formula & space group & system & functional & average volume per atom [Å3/atom] & experimental value \\
\hline
VIr2Rh & P4/mmm & -2% biaxial strain in the (110) plane & BEEF-vdW & 14 & - \\
Nb & Fddd & - & r2SCAN meta-GGA & 18 & Nb (Im-3m): volume 18.07 Å³/atom (diffraction) \\
LaAgOSe & P4/nmm & - & MS1 & 20 & - \\
InGa3NSb3 & P3m1 & - & DFT-LDA & 25 & - \\